Computed values

At the DFT-r2SCAN level, monoclinic Na3LiGa4Si8O24 (space group #3) shows a volume of 10.4 Å³ per atom.
At the DFT-r2SCAN level, tetragonal Sm4Ag3Zn (space group #123) shows a volume of 24.7 Å³ per atom.
At the DFT-HSE06 level, hexagonal lithium chloride (space group #186) shows a volume of 20.6 Å³ per atom. In the lab, LiCl (Fm-3m) shows a volume of 17.00 Å³/atom (diffraction).
According to r2SCAN+U, monoclinic LaMo2O6 (space group #4) has a volume of 14.0 Å³ per atom.
At the r2SCAN+rVV10 level, Li2MgSiSe4 (space group I-42m) shows a volume of 23.1 Å³ per atom.
At the DFT-r2SCAN level, orthorhombic MoMn3B4 (space group #25) shows a volume of 9.0 Å³ per atom.
According to DFT-r2SCAN, LiTi3O6 (space group C2/m) has a volume of 10.4 Å³ per atom.
According to rev-vdW-DF2, hexagonal TaMoSe4 (space group #187) has a volume of 21.1 Å³ per atom.
At the DFT-r2SCAN level, Zr2CuSb3 (space group P-4m2) shows a volume of 24.6 Å³ per atom. As measured, Zr2CuSb3 (P-4m2) has a volume of 22.51 Å³/atom (diffraction).
According to DFT-r2SCAN, hexagonal osmium monoboride has a volume of 10.3 Å³ per atom.
According to DFT-r2SCAN, tetragonal ThOs2Al2B (space group #123) has a volume of 16.5 Å³ per atom.
At the DFT-r2SCAN level, cubic MnRhZn6 (space group #225) shows a volume of 13.6 Å³ per atom.